Simulation summary

Compound & Symmetry & Case & Method & Remark & Result & experiment \\
\hline
Xe & P6$_3$/mmc & under 1.5 GPa pressure & r2SCAN+D3(BJ) & - & bulk elastic modulus 12 GPa & Xe (fcc, Fm-3m) at ambient pressure: bulk modulus = 3.64 GPa (low temperature) \\
C$_5$N$_4$ & R3c & +2% biaxial strain parallel to (11$\bar{2}$0) & rev-vdW-DF2 & - & V/N 14.5 Å³/atom & - \\
TaMnIr$_2$ & P4/mmm & 120° spin spiral & DFT (LDA) & doubtful & E − E(FM start) 26.08 meV per Mn atom & - \\
SrSn$_3$Ti$_4$O$_{12}$ & Amm2 & - & MVS & doubtful & m$_h$* (harmonic average over directions) 0.838 m₀ & - \\
Sr$_2$P$_2$O$_5$ & Immm & lattice fixed to that of Sr$_2$B$_2$O$_5$ & DFT (LDA) & - & density of states within about 0.2 eV of the Fermi energy 0.327 states/eV per atom & - \\
Ruddlesden–Popper Sr3V2O7 & I4/mmm & +2.4% uniaxial strain along [100] & DFT-r2SCAN & - & V/N 12.6 Å³/atom & - \\
Co$_2$AgAl & P4/mmm & - & MACE-MPA-0 (machine-learned potential) & - & E$_{form}$ 0.07 eV/atom & - \\
MgTi$_2$Ga & I$\bar{4}$m2 & - & DFT-r2SCAN & - & theoretical density 4.607 g/cm3; ⟨d$_{NN}$⟩ 2.767 Å; cell parameter a 3.913 Å; unit-cell parameter c 8.936 Å; avg. NN distance at the Ti site (12 neighbors) 2.902 Å & - \\
Na2Ba2UO2S4 & P-1 & +1.2% uniaxial strain along [001] & PET-MAD-S 1.6 (machine-learned potential) & - & V/N 23.5 Å³/atom & unstrained Na2Ba2UO2S4 (P-1): volume = 22.92 Å³/atom (100 K, diffraction) \\
Pt$_8$Cu & I4/mmm & - & DFT-r2SCAN & - & stiffness matrix element C33 335.5 GPa; stiffness matrix element C44 97.58 GPa; Poisson's ratio (Voigt–Reuss–Hill average) 0.362; isotropic aggregate V$_P$ 4.272 km s⁻¹; transverse elastic wave velocity in the polycrystal 1.986 km s⁻¹; Debye temperature from elastic constants 270.6 K & - \\
ZrTa$_3$C$_4$ & C2/m & +1.6% [100] uniaxial strain & vdW-DF-cx & - & density of states within about 0.2 eV of the Fermi energy 0.300 states/eV per atom & - \\
Nb4InAlC2 & P-6m2 & - & WC & - & density of states within about 0.2 eV of the Fermi energy 0.441 states/eV per atom & - \\
LaCoInGaBi & P$\bar{1}$ & chemically ordered, Pmmm & DFT-r2SCAN & - & density of states within about 0.4 eV of the Fermi energy 0.588 states/eV per atom & - \\
In4Hf2SiO12 & P1 & - & PET-MAD-S 1.6 (machine-learned potential) & - & bulk elastic modulus 190 GPa & - \\
InGa$_3$Al$_2$N$_6$ & C222 & -2% biaxial strain parallel to (001) & DFT-r2SCAN & - & total energy per atom referenced to zero strain 7.828 meV atom⁻¹; mean biaxial stress (tension positive) -5.509 GPa & - \\
TaGe & Fm$\bar{3}$m & - & DFT-HSE06 & - & bulk elastic modulus 169 GPa & - \\